DFT results

Within DFT (PBEsol), AgCu3 [Imma] is found to have an atomic volume of 12.7 Å³ per atom.
Within r2SCAN meta-GGA, GaSO3H [P-1] is found to have an atomic volume of 13.2 Å³ per atom.
Within HISS, vacancy-ordered double perovskite Rb2SnCl6 [Fm-3m] is found to have an atomic volume of 29.9 Å³ per atom. In experiments on it, the volume is 28.94 Å³/atom (diffraction).
La2Si2O7 [C2/m] was studied in DFT (PBEsol), where its atomic volume equals 14.5 Å³ per atom. Experimentally, La2Si2O7 (P-1) has a volume of 13.17 Å³/atom (diffraction).
La2PdRh [Pm] was studied in DFT (PBEsol), where its atomic volume equals 23.5 Å³ per atom.
Within HSE06 hybrid DFT, Rb2Cu2Mn2Te3S [C2] (remark: not the ground state) is found to have an atomic volume of 28.4 Å³ per atom.
Within r2SCAN meta-GGA, LaCuCoP2 [I-4m2] (remark: doubtful: it relaxed to a cell whose proportions differ from the given one's by over 8%) is found to have an atomic volume of 16.4 Å³ per atom.
RbCo2Se2 [I4/mmm] was studied in PET-OMat-S (machine-learned potential), where its atomic volume equals 21.2 Å³ per atom.
ScRhPtSn [I-4m2] was studied in DFT (PBEsol), where its atomic volume equals 16.5 Å³ per atom.
Within DFT (PBEsol), Hf2MnIr [P4/mmm] is found to have an atomic volume of 16.0 Å³ per atom.
CaPtGa2 [Cmcm] was studied in r²SCAN+SOC, where its atomic volume equals 19.1 Å³ per atom.
BeAg2SnTeS3 [P1] was studied in r2SCAN meta-GGA, where its atomic volume equals 23.2 Å³ per atom.
Mo2WAl [P4/mmm] was studied in MACE-MPA-0 (machine-learned potential), where its atomic volume equals 15.4 Å³ per atom.
Within MACE-MPA-0 (machine-learned potential), ZnHg3S4 [P63mc] is found to have an atomic volume of 25.1 Å³ per atom.
Within rVV10, UO2Br [Cmcm] is found to have an atomic volume of 21.1 Å³ per atom. When UO2Br (Cmcm) is measured, the volume is 20.63 Å³/atom (diffraction).
Ba4PtAg2 [C2/m] was studied in r²SCAN+D3(BJ)-ATM, where its atomic volume equals 39.1 Å³ per atom.